DFT results

CdMgSSe [P3m1] was studied in GGA-PBEsol, where its volume equals 25.3 Å3/atom.
Within PBE+U, TlCrOF3 [P21] is found to have a volume of 15.4 Å3/atom.
PbTiO2Te [I4mm] was studied in GGA-PBE, where its volume equals 18.3 Å3/atom.
Within r²SCAN, sphalerite zinc monoselenide is found to have a volume of 22.7 Å3/atom. When it is measured, the volume is 22.76 Å³/atom (diffraction).
Within GGA-PBEsol, Sb [Pm-3m] is found to have a volume of 28.5 Å3/atom. Experiment gives it a volume of 31.55 Å³/atom (diffraction).
In3Ga3S2Se4 [Cm] (uniaxial strain ε = -1% along [100]) was studied in r2SCAN+D3(BJ), where its volume equals 25.9 Å3/atom.
Within SevenNet-l3i5 (machine-learned potential), MoIrCoNi [Pmmm] is found to have a volume of 12.8 Å3/atom.
Al3PAs2 [I-4m2] was studied in GGA-PBE, where its volume equals 22.6 Å3/atom.
Within PET-OMAD-S (machine-learned potential), ordered Si0.5Ge0.125Sn0.375 [Cmm2] is found to have a volume of 25.3 Å3/atom.
Within Stillinger-Weber (force field), CdHg6Se2Te5 [R3m] is found to have a volume of 32.1 Å3/atom.
Cu2InAlSe4 [P-3m1] was studied in LDA, where its volume equals 23.2 Å3/atom.
Within GGA-PBEsol, Ce3ZrO8 [P4/mmm] is found to have a volume of 12.5 Å3/atom.
Within GGA-PBEsol, MnCoGa2 [I4/mmm] (uniaxial strain ε = -1.5% along [001]) is found to have a volume of 12.4 Å3/atom. When unstrained MnCoGa2 (Fm-3m) is measured, the volume is 12.47 Å³/atom (diffraction).
Within SevenNet-l3i5 (machine-learned potential), LuScTi2O7 [C2/m] is found to have a volume of 13.9 Å3/atom.
Within MACE-MPA-0 (machine-learned potential), orthorhombic magnesium silicon nitride is found to have a volume of 10.9 Å3/atom.
Be3Mn [Pm-3m] was studied in r²SCAN, where its volume equals 8.6 Å3/atom.